Simulation summary

1. TiSn2Se6 (space group P-3m1, #164), selenium-site arsenic (site 3 of 3), 1-in-24 replacement: r2SCAN+D3(BJ) (remark: doubtful: the moment doesn't fit the electron count, so bands are partly filled on this k-mesh) net spin magnetic moment per cell 0.781 μB, largest local spin magnetic moment μ_spin 0.220 μB
2. RuIr (space group C2/m, #12), (1 0 0) surface, 17.5 Å thick layer: LDA density of states N(E) averaged over approximately EF ± 0.2 eV 1.056 states/eV per atom
3. ZrTi5N6 (space group C2/m), (100) surface, 6.4 Å film: GGA-PBEsol surface energy σ 1.70 J/m2
4. Li2Fe2CS (space group P4mm, #99), neutral interstitial oxygen, calculated in a cell of 24 atoms: GGA-PBEsol density of states N(E) averaged over approximately EF ± 0.4 eV 0.496 states/eV per atom
5. TlSe (space group I4/mcm), (101) surface, 10.3 Å film: LDA (remark: doubtful: the cells may differ in a second way, such as a distortion that only some of them made, so their differences needn't come from the stated change) computed direct band gap 0.715 eV; vs measured: bulk TlSe (I4/mcm): smallest direct gap 0.99 eV (in the basal plane, polarised optical measurement)
6. Li2TaNbN4 (space group C2/m, #12), (0 1 0) surface, 6.1 Å thick layer: LDA IP 4.73 eV
7. LaRhGe3 (space group I4mm, #107), germanium-site gallium (4-fold site), 1-in-15 replacement: GGA-PBEsol density of states N(E) averaged over approximately EF ± 0.4 eV 0.319 states/eV per atom
8. γ-dinickel orthosilicate, silicon-site bismuth, 1-in-4 replacement: GGA-PBEsol lattice constant a 8.212 angstrom, avg. dopant–NN distance (4 neighbors) 2.124 angstrom, relative change in volume per atom 7.308 %
9. ordered W0.75Mo0.25S2 (space group P-6m2, #187), neutral interstitial hydrogen, 48-atom host supercell, chemical potentials taken from the elemental phases: r2SCAN+D3(BJ)-ATM formation energy E_f 1.83 eV
10. TaNbAsP (space group Pc, #7): PET-MAD-S 1.6 (machine-learned potential) VRH shear modulus G 98.31 GPa, E_VRH 246.1 GPa, Poisson's ratio from the Hill-averaged bulk and shear moduli 0.252, polycrystalline longitudinal sound velocity 5.596 km/s, speed of sound (shear waves, polycrystal) 3.224 km/s, Debye temperature from elastic constants 417.2 K
11. HfO2 (space group Pca21), (100) surface, 5.2 Å film: PET-MAD-S 1.6 (machine-learned potential) surface energy σ 1.41 J/m2
12. YScB4 (space group Immm, #71): GGA-PBEsol computed bandgap 0.00 eV
13. L10 NiFe (space group P4/mmm), (110) surface, 5.3 Å film: GGA-PBE surface energy σ 2.36 J/m2
14. wurtzite boron nitride, (10-10) surface, 8.9 Å thick layer: HSE computed bandgap 5.14 eV; vs measured: bulk BN (phase not stated): band gap 5.8 eV (298 K)
15. ordered Si0.875Ge0.125 (space group P-43m, #215): GGA-PBE frequency of the highest optical mode at Γ in the computed cell 491.0 1/cm, mixing enthalpy (reference states: Ge and Si, both in space group Fd-3m) 9.553 meV atom⁻¹
16. Mg3Au, (0001) surface slab, about 8 Å thick, with scandium in place of the outermost magnesium: LDA work function φ 2.68 eV
17. GeBiSbTe4 (space group R3m, #160), 2D form, 2 layers thick: rev-vdW-DF2 (remark: doubtful) work function φ 5.36 eV
18. TaSnSe4 (space group P2/m, #10): r²SCAN (remark: doubtful: it includes the strain energy of another functional's geometry) formation enthalpy -0.63 eV per atom
19. ordered MnSb0.25As0.75 (space group P-6m2, #187): GGA-PBEsol (remark: doubtful: it includes the strain energy of another functional's geometry) formation energy referenced to the P63/mmc phases of MnSb and MnAs 29.94 meV atom⁻¹
20. Zr2Zn (space group I4/mmm, #139): LDA density of states N(E) averaged over approximately EF ± 0.2 eV 1.105 states/eV per atom, Fermi velocity averaged over the Fermi surface 3.192 10⁵ m/s
21. PdHg, (110) film, about 11 Å thick: GGA-PBE density of states N(E) averaged over approximately EF ± 0.2 eV 0.355 states/eV per atom
22. Ti5Nb (space group P6/mmm, #191), neutral antisite titanium on the niobium sublattice, 36-site supercell, μ_Ti at the Ti-rich limit: r2SCAN+SOC (remark: doubtful: it includes the strain energy of another functional's geometry) formation energy E_f -0.01 eV
23. Ga4Te2SeS, 2D form: GGA-PBE (remark: doubtful) IP 5.54 eV
24. lanthanum oxide iodide (space group P4/nmm, #129): optB86b-vdW directionally averaged hole effective mass (harmonic mean) 0.650 m_0
25. ordered Sn0.5Si0.5O2 (space group Cmmm, #65), neutral vacancy on the silicon sublattice, 24-atom host supercell, chemical potentials taken from the elemental phases: GGA-PBEsol formation energy E_f 13.51 eV
26. LiMg6MnO8 (space group P4/mmm, #123), neutral vacancy on the oxygen sublattice (next to 4 Mg and 2 Mn), calculated in a cell of 32 atoms: HSE net spin magnetic moment per cell 8 μB, largest local spin magnetic moment μ_spin 3.525 μB
27. ordered In0.25Al0.75As (space group Cm, #8), (0 1 0) surface, 4.1 Å thick layer: GGA-PBEsol surface energy σ 0.58 J/m2
28. La3AgSiS7 (space group P63, #173), neutral interstitial argon, 24-atom host supercell, chemical potentials taken from the elemental phases: PET-OMat-S (machine-learned potential) formation energy E_f 3.00 eV
29. Cd6Se5Te (space group P3m1, #156), neutral antisite tellurium on the selenium sublattice (site 5 of 5), calculated in a cell of 36 atoms: HSE computed maximum bandgap in the neighbourhood of the Fermi energy 1.036 eV, computed HOMO-LUMO energy gap ΔEHL 1.036 eV
30. Zn3Sn (space group Pmmn, #59), zinc-site gallium (next to 3 Sn and 7 Zn), Ga doping level: 8.33%: r²SCAN (remark: doubtful: the cells may differ in a second way, such as a distortion that only some of them made, so their differences needn't come from the stated change) density of states N(E) averaged over approximately EF ± 0.4 eV 0.316 states/eV per atom
31. AlInN2 (space group R3m): GGA-PBEsol lattice constant a 3.301 angstrom, cell length c 16.39 angstrom, mass per unit volume 5.468 g/cm^3, mean NN distance 1.951 angstrom, minimum distance between any two atoms 1.861 angstrom
32. MgHg3Zn4S8 (space group R3m, #160): PET-OMAD-S (machine-learned potential) Debye temperature from elastic constants 245.4 K